DFT results

Task: estimate the r²SCAN result for Ti6W5Ru [Immm].
Answer: density of states within about 0.4 eV of the Fermi energy 1.241 states/eV per atom

Task: estimate the PBEsol result for Cs2RuI6 [Fm-3m].
Answer: density of states within about 0.2 eV of the Fermi energy 0.792 states/eV per atom, spin polarization ratio near the Fermi energy -82.12 % and largest single-site spin moment (m_max) 1.246 μ_B

Task: estimate the PBEsol result for K4Au4SnSi [C2].
Answer: heat of formation -0.24 eV per atom

Task: estimate the PBEsol result for RbIrSbO6 [P312] (+5.4% shear, axes [11-20] and [0001]).
Answer: net magnetization 0.16 μB per atom

Task: estimate the r²SCAN result for In3TiSn2O6 [C2/m] (ordered C2/m structure with 67% unlike-atom pairs) (remark: doubtful).
Answer: spin polarization ratio near the Fermi energy -8.03 %

Q: What does r²SCAN give for Lu3O4Br [P4/mmm] (remark: doubtful: the cell is unstable against strain in DFT)?
A: The C44 is 3.24 GPa and the Voigt-Reuss-Hill Poisson ratio ν_VRH is 0.324.

Q: What does HSE06 give for palmierite-type Ba3Nb2O8?
A: The calculated E_g (direct) is 6.242 eV.

Task: estimate the r2SCAN-L result for PdPt3GeSi3 [R3m].
Answer: density of states within about 0.2 eV of the Fermi energy 0.189 states/eV per atom

Q: What does optB88-vdW give for MgBi2Te4 [R-3m]?
A: The average electron effective mass is 0.12 mₑ.

Q: What does HSEsol give for TiNiAl6 [C2] ([100] axis strained uniaxially by -2.4%)?
A: The density of states within about 0.4 eV of the Fermi energy is 0.278 states/eV per atom, the strain energy is 4.456 meV per atom and the axial stress under uniaxial loading (tensile positive) is -4.231 GPa.

Task: estimate the HSE06 result for Mg5Zn [Amm2] (biaxial ε_∥ = +1%, (100) plane).
Answer: calculated E_gap 0.00 eV

Q: What does LDA give for ScSiO [R-3m]?
A: The heat of formation is -2.31 eV per atom.

Q: What does PBEsol give for InGa4P4Sb [Imm2]?
A: The lowest zone-centre optic mode frequency (negative when imaginary) is 32.82 cm-1.

Task: estimate the SevenNet-0 (machine-learned potential) result for Co7Cu [Fm-3m] (with the lattice vectors of Pd7Cu).
Answer: longitudinal sound velocity v_l (polycrystalline) 3.247 km/s, transverse wave speed c_T in a polycrystalline solid 2.027 km/s and elastic Debye temperature θ_D 269.1 K

Q: What does HSE06 give for NiBiNO [P4/nmm] (at 3 GPa)?
A: The density of states within about 0.2 eV of the Fermi energy is 0.110 states/eV per atom.

Q: What does PBEsol give for Pt7Cu [Fm-3m]?
A: The cell volume per atom is 14.6 Å^3/atom.
As measured, it has a volume of 14.77 Å³/atom (diffraction).

Q: What does HSE06+D3 give for Xe [P63/mmc] (external pressure of 4.5 GPa) (remark: without LO-TO splitting)?
A: The highest-frequency Γ mode without LO–TO splitting is 94 cm-1.

Q: What does HSE06 give for Sr2CaGa2P4 [P1] (+1% uniaxial strain along [100])?
A: The calculated E_gap is 1.81 eV.

Q: What does r²SCAN give for cubic double perovskite Sr2AlNbO6?
A: The average electron effective mass is 0.94 mₑ.

Task: estimate the r²SCAN result for V3Ta5 [P4/mmm].
Answer: unit-cell parameter a 3.187 Å, lattice constant c 12.88 Å, ρ_calc 13.43 g/cc and mean nearest-neighbour distance 2.731 Å

Task: estimate the r²SCAN result for V3WSi2C6 [P3m1] (ordered P3m1 structure with 17% unlike-atom pairs) (remark: doubtful: the average over energy may be far from the value at the Fermi level itself, and can even change the other way).
Answer: density of states within about 0.4 eV of the Fermi energy 0.482 states/eV per atom

Q: What does AK13 give for Rb2CaSnTe4 [I-42m]?
A: The ε_∞ (isotropic average) is 5.028 and the directionally averaged long-wavelength refractive index is 2.242.

Q: What does MACE-MPA-0 (machine-learned potential) give for Mo3RuCN [Imm2] ([100] axis strained uniaxially by -1%)?
A: The cell volume per atom is 12.0 Å^3/atom.

Task: estimate the PET-OMat-S (machine-learned potential) result for MgYPd4SnPb [C2/m].
Answer: cell volume per atom 19.0 Å^3/atom